Simulation summary

[DFT-HSE06] InS (Pnnm): theoretical energy band gap = 2.53 eV [expt.: band gap 1.9 eV (single crystal, 300 K, optical measurements)]
[DFT-r2SCAN] MnFe₃Al₄ (I4/mmm): maximum local magnetic moment = 3.19 μB, net magnetization = 0.65 T, absolute spin polarisation at the Fermi level = 30 %, lowest energy among non-FM spin configurations, referenced to FM = -90 meV per magnetic atom
[r2SCAN+rVV10] Nb2Te2Se (C2/m): bulk modulus B0 = 68 GPa
[DFT-r2SCAN] Sr₄Nb₃O₁₀ (I4/mmm): crystallographic density Dx = 5.61 g/cm^3, energy relative to the most stable decomposition products = 11 meV per atom, crystal binding energy relative to isolated atoms = 6.30 eV atom⁻¹, DOS at EF = 0.24 per eV per atom
[DFT-r2SCAN] Lu2ZrO5 (Cmcm): equilibrium crystal shape (ECS) elongation = 1.11, flatness of the equilibrium crystal shape = 1.17, area fraction of the dominant facet family in the Wulff shape = 46 %, mean specific surface energy of the Wulff polyhedron = 1.08 J m-2, formation energy ΔEf for a 5 nm crystallite = -3.654 eV atom⁻¹, Wadell sphericity of the Wulff polyhedron = 0.869
[the study of a defect in DD-RSH-CAM (with r2SCAN's lattice and size correction)] 3C-SiC (F-43m), interstitial Ag: deepest defect level from the nearest band edge (DD-RSH-CAM) = 0.40 eV
[r2SCAN+rVV10] Sc6O (R-3) (remark: the magnetic order is undecided): maximum local magnetic moment = 0.23 μB, net magnetization = 0.31 T, absolute spin polarisation at the Fermi level = 43 %, lowest energy among non-FM spin configurations, referenced to FM = 0.0 meV per magnetic atom
[r2SCAN+rVV10] C₆O₁₀N₁₀F₂ (P2₁/c), (1 0 3̄)-oriented surface: surface formation energy = 0.13 J m-2
[HISS] low-temperature Cu₇PS₆: HISS-predicted energy gap = 2.34 eV, theoretical difference between the lowest direct and fundamental band gaps (E_dir − Eg) in HISS = 0.00 eV
[DFT-r2SCAN] La₂Si₃O₉ (P1̄): shear modulus μ = 28 GPa, elastic modulus = 67 GPa
[DFT-r2SCAN] ScNi₃₁ (I4/mmm): crystallographic density Dx = 8.99 g/cm^3, energy relative to the most stable decomposition products = 33 meV per atom, crystal binding energy relative to isolated atoms = 4.65 eV atom⁻¹, DOS at EF = 1.27 per eV per atom
[DFT-r2SCAN] MgAgAl (Amm2), (2 1 1)-oriented surface: surface formation energy = 0.98 J m-2
[r2SCAN+rVV10] HgSb2 (P-3m1): lowest antisite pair formation energy = 0.42 eV
[DFT-r2SCAN] Ca2NiB (P-6m2): mean atomic volume = 19.4 Å3/atom
[r2SCAN+U, with HSE06's ε∞] murdochite-type Ni₆MnO₈ (Fm3̄m): max. Gamma-point phonon frequency (incl. LO/TO splitting) = 651 1/cm
[DFT-HSE06] Ba16LaAg8Sc7O32 (I4/mmm): theoretical electronic band gap Eg with SOC included = 3.08 eV